Be8SnTe10 [P2221] / r2SCAN+rVV10 / calculated energy band gap: 0.29 eV
As2MoTa [P-6m2], (11-24) slab / DFT-r2SCAN / WF: 4.25 eV
α-quartz O2Si [P3221] / DFT-r2SCAN / density ρ: 2.63 g/cc / cohesive energy E_c: 6.47 eV atom⁻¹; vs experiment: density 2.65 g/cm³ (β-quartz (low-temperature form, trigonal), 293 K), cohesive energy 6.41 eV per atom (α-quartz)
AsInO6Si [P312] / DFT-HSE06 / calculated direct band gap: 4.93 eV / calculated E_g^SOC: 4.72 eV / density ρ: 5.85 g/cc / energy above the lowest-energy combination of other phases: 35 meV/atom
As4FeGa3 [P-4m2] / DFT-HSE06 / calculated energy band gap: 1.43 eV
AlMgP2Rb [P2/m], temperature: 300 / Boltzmann equation in r2SCAN / average lattice thermal conductivity at 300 K from the Boltzmann transport equation with r2SCAN: 4.91 W m⁻¹ K⁻¹ / lattice thermal conductivity along the least conductive direction at 300 K (r2SCAN): 2.44 W m⁻¹ K⁻¹ / lattice thermal conductivity anisotropy κ_max/κ_min at 300 K (r2SCAN): 2.8 / average frequency-normalised phonon broadening at 300 K at the r2SCAN level: 1.1 % / off-diagonal share of the lattice thermal conductivity at 300 K from r2SCAN Boltzmann transport: 2.38 %
D88 Si3Zr5 / DFT-r2SCAN / r2SCAN electron-phonon resistivity at 300 K in the lowest-resistivity direction, including any SOC correction: 25.52 uOhm cm
SiSe [Cmc21], start: r²SCAN / GW (G0W0@r2SCAN) / calculated energy band gap: 1.29 eV
HoTe2Tl [R-3m], (0001) slab / r2SCAN+rVV10 / surface formation energy: 0.32 J/m^2
HgCd2Te3 [Cmc21] / DFT-HSE06 / calculated direct band gap: 1.06 eV
AlB2O6Ti [R-3] / r2SCAN+U / rigidity modulus: 108 GPa / Young's modulus E: 277 GPa
KSc2Te4 [R-3m] / DFT-r2SCAN / enthalpy of formation: -1.32 eV atom⁻¹
HfN2Zn [Pmc21] / DFT-PBEsol / density ρ: 8.58 g/cc / energy above the lowest-energy combination of other phases: 70 meV/atom
ClNa [P63/mmc] / DFT-r2SCAN / average volume per atom: 22.1 Å^3/atom; vs experiment: ClNa (Fm-3m): volume 22.42 Å³/atom (295 K, diffraction)
Na6Lu8O12(O2)3 [P21/c] / DFT-r2SCAN / net spin moment: 0.00 μB/atom
V2H [P42/mnm] / DFT-r2SCAN / enthalpy of formation: -0.12 eV atom⁻¹
HTaW4 [Cmcm] / r2SCAN+D4 / enthalpy of formation: 0.09 eV atom⁻¹
HfO4Pt [Cmmm], temperature: 300 / Boltzmann equation in PET-MAD, on a structure that the potential relaxed and DFT didn't / κ_C/(κ_P + κ_C) at 300 K (phonon BTE, ML potential): 0.31 % / Γ_4ph/Γ_total of heat-carrying modes (300 K, BTE, ML potential): 4.5 % / mean free path above which phonons carry half of the heat at 300 K (Boltzmann transport, machine-learned potential): 106.0 nm / lattice thermal conductivity along the a axis at 300 K from the Boltzmann transport equation with a machine learning interatomic potential: 34.21 W m⁻¹ K⁻¹ / κ_L along b at 300 K (BTE, MLIP): 25.68 W m⁻¹ K⁻¹ / c-axis lattice thermal conductivity at 300 K from the Boltzmann transport equation with a machine-learned potential: 62.10 W m⁻¹ K⁻¹
H2I2LaN [Cmcm] / r2SCAN+D4 / enthalpy of formation: -1.25 eV atom⁻¹
Gd2Ni2O7 [Fd-3m], gap: HSE06, wavelength: 589, thickness: 500 / r2SCAN with independent particles and HSE06's gap, where absorption reaches 1 per μm (remark: by direct transitions alone, 0.07 eV above the indirect gap) / absorption onset (α = 1 μm⁻¹): 1.72 eV
As2Se5 [Ama2] / r2SCAN+rVV10 / average volume per atom: 29.3 Å^3/atom
L10 CuNi / DFT-r2SCAN / minimum ħω_p over polarizations: 6.13 eV / ratio of the two largest principal plasma energies (smaller/larger): 1 / solar absorptance of a flat surface: 32 % / daylight transmittance at a film thickness of 10 nm: 26 % / LSPR quality factor −ε′/ε″ (λ = 633 nm): 0.41 / optical reflectivity at a wavelength of 633 nm: 61 %
Be2La2O7Si [P-421m], temperature: 300 / DFT-r2SCAN / κ_L along the highest-κ direction at 300 K (r2SCAN, BTE): 8.01 W m⁻¹ K⁻¹ / average LTC at 300 K excluding isotope scattering, from r2SCAN Boltzmann transport calculations: 7.49 W m⁻¹ K⁻¹ / proportion of heat-carrying phonon scattering due to four-phonon interactions in an r2SCAN BTE calculation at 300 K: 4.4 % / mean free path above which phonons carry half of the heat at 300 K (Boltzmann transport, r²SCAN): 71.3 nm / a-axis lattice thermal conductivity at 300 K (r2SCAN, phonon BTE): 7.21 W m⁻¹ K⁻¹ / r2SCAN lattice thermal conductivity κ_L in the b direction at 300 K from the phonon Boltzmann equation: 7.21 W m⁻¹ K⁻¹
InMg2N [P63/mmc] / DFT-r2SCAN / density ρ: 4.10 g/cc / cohesive energy E_c: 3.16 eV atom⁻¹ / DOS(E_F): 0.238 per eV per atom
AgScSe2 [R3m] / DFT-r2SCAN / density ρ: 5.42 g/cc / energy above the lowest-energy combination of other phases: 8 meV/atom / cohesive energy E_c: 4.26 eV atom⁻¹; vs experiment: AgScSe2 (orthorhombic, AgErSe2 type, P212121): density 5.33 g/cm³ (X-ray density)
AgO6TeV [Cc] / r2SCAN+U / enthalpy of formation: -1.40 eV atom⁻¹
AgI-IV / DD-RSH-CAM with spin-orbit coupling / calculated energy band gap: 2.75 eV; vs experiment: AgI (phase not stated): band gap 2.8 eV (direct)
F2OSn2 [C2/m] / HSEsol / average volume per atom: 18.2 Å^3/atom; vs experiment: volume 18.87 Å³/atom (diffraction)
AgIn(SeO4)2 [C2/m] / DFT-r2SCAN / enthalpy of formation: -0.88 eV atom⁻¹
γ-NOTa / DFT-r2SCAN / lattice thermal conductivity along the most conductive direction at 300 K (r2SCAN): 12.30 W m⁻¹ K⁻¹
Si8C7 [C222] / DFT-r2SCAN / average volume per atom: 11.1 Å^3/atom
Rb2CdSiTe2Se2 [Fmm2] / r2SCANh / static dielectric constant: 8.3